Computed values

Compound & Space group & Case & Functional & Result & expt. \\
\hline
ScIn3Al4N8 & C2 & C substituting for N (site 1 of 4), 1 in 16 & DFT-PBEsol & calculated largest spacing between adjacent energy levels near the Fermi level 1.071 eV; calculated electronic gap between occupied and empty levels 0.000 eV & - \\
B1 aluminum nitride & - & B_Al center, on 1 of 16 sublattice sites & DFT-HSE06 & calculated largest spacing between adjacent energy levels near the Fermi level 4.459 eV; calculated electronic gap between occupied and empty levels 4.459 eV & undoped AlN (adamantine, P63mc): band gap = 6.2 eV (300 K) \\
α-NiMoO4 & C2/m & - & DFT-HSE06 & calculated largest spacing between adjacent energy levels near the Fermi level 4.182 eV; calculated electronic gap between occupied and empty levels 4.182 eV; largest atomic spin magnetic moment 1.744 μ_B & band gap = 2.2 eV, ordered moment = 1.45 μB (for Ni, 1.5 K, neutron powder diffraction) \\
zircon-type yttrium orthovanadate & - & Ta_V center, on 1 of 6 sublattice sites & HSEsol & calculated largest spacing between adjacent energy levels near the Fermi level 4.507 eV; calculated electronic gap between occupied and empty levels 4.507 eV & undoped YVO4 (I41/amd): band gap = 3.5 eV (host of activated phosphor) \\